Calculated properties

When Y2ONF (P-3m1, no. 164) is calculated with r2SCAN+rVV10, the mean atomic volume is 13.8 Å³ per atom.
When Sc2Zr3O9 (P-1) is calculated with r2SCAN, the mean atomic volume is 11.6 Å³ per atom.
When PbZnTe2 (P3m1, no. 156) is calculated with r2SCAN+rVV10, the mean atomic volume is 31.6 Å³ per atom.
When ZnSiSbAs (I212121) is calculated with r2SCAN+rVV10, the mean atomic volume is 24.0 Å³ per atom.
We ran r2SCAN on YHSe (P-6m2, no. 187) and found that its mean atomic volume is 16.7 Å³ per atom.
When HoAgSb2 (P4/nmm, no. 129) is calculated with PBEsol, the mean atomic volume is 23.2 Å³ per atom.
When Li3BiBrCl5 (P1, no. 1) is calculated with PBEsol, the mean atomic volume is 22.3 Å³ per atom.
When MnZn2As2 (P-3m1, no. 164) is calculated with r2SCAN, the mean atomic volume is 18.6 Å³ per atom.
We ran r2SCAN+rVV10 on Si(NH2)2 (Cmc21, no. 36) and found that its mean atomic volume is 8.9 Å³ per atom.
We ran r2SCAN+rVV10 on SrLaBr5 (P21/m, no. 11) and found that its mean atomic volume is 33.8 Å³ per atom.
When ThOs2SiC (Cmcm, no. 63) is calculated with r2SCAN, the mean atomic volume is 15.9 Å³ per atom.
When Ra2P2Se6 (P21/c, no. 14) is calculated with r2SCAN+rVV10, the mean atomic volume is 29.6 Å³ per atom.
When LiVPO4 (P4122, no. 91) is calculated with r2SCAN+U, the mean atomic volume is 9.3 Å³ per atom.
When ReZn (P-6m2, no. 187) is calculated with PBEsol, the mean atomic volume is 14.2 Å³ per atom.
We ran r2SCAN on SrCa2In2Ge (Cmcm, no. 63) and found that its mean atomic volume is 30.4 Å³ per atom.
When CaBi2 (Cmcm) is calculated with r2SCAN, the mean atomic volume is 31.2 Å³ per atom. Experiment gives CaBi2 (Cmcm) a volume of 30.82 Å³/atom (diffraction).